Crystal & Symmetry & Theory & Cell volume per atom [Å³/atom] & experimental value \\
\hline
Hf$_2$NbIr & P4/mmm & r²SCAN & 18.5 & - \\
SnV$_4$Te$_8$ & F-43m & r2SCAN+rVV10 & 27.7 & - \\
BaCa(HPO$_4$)$_2$ & P2$_1$/c & r²SCAN & 12.0 & volume 11.91 Å³/atom (293 K, diffraction) \\
Cs$_6$MnTe$_4$ & P6$_3$mc & r2SCAN+rVV10 & 48.5 & - \\